Computed values

zinc-blende BN / GW (G0W0 from PBE) / calculated smallest direct gap: 10.93 eV; vs expt.: BN (hexagonal (layered), P63/mmc): smallest direct gap = 6.42 eV (film, 300 K, photocurrent excitation spectroscopy)
AgCl<sub>5</sub>Na<sub>4</sub> (Immm, No. 71) / PBE0@PBE / calculated smallest direct gap: 5.424 eV
AsLiN<sub>4</sub>NaP (I-4, No. 82), -1.5% strain applied along the [001] axis / HSE06@PBE / calculated smallest direct gap: 5.971 eV
4H-CSi (P6<sub>3</sub>mc, No. 186) / GW (G0W0 from PBEsol) / calculated smallest direct gap: 4.358 eV; vs expt.: CSi (3C, F-43m): smallest direct gap = 6.0 eV (298 K)
As<sub>3</sub>GaIn<sub>2</sub> (I-4m2, No. 119) / PBE0 / calculated smallest direct gap: 1.145 eV
Y3AlO6 (R3), +1.6% biaxial strain in the (0001) plane / DFT-LDA / calculated smallest direct gap: 4.266 eV
ordered In<sub>0.5</sub>Sc<sub>0.5</sub>N (P3m1, No. 156), +2% biaxial strain parallel to (0001), zero out-of-plane strain / DFT (PBE) / calculated smallest direct gap: 1.346 eV
K2CuAs (Cmcm) / PBEsol0 / calculated smallest direct gap: 2.487 eV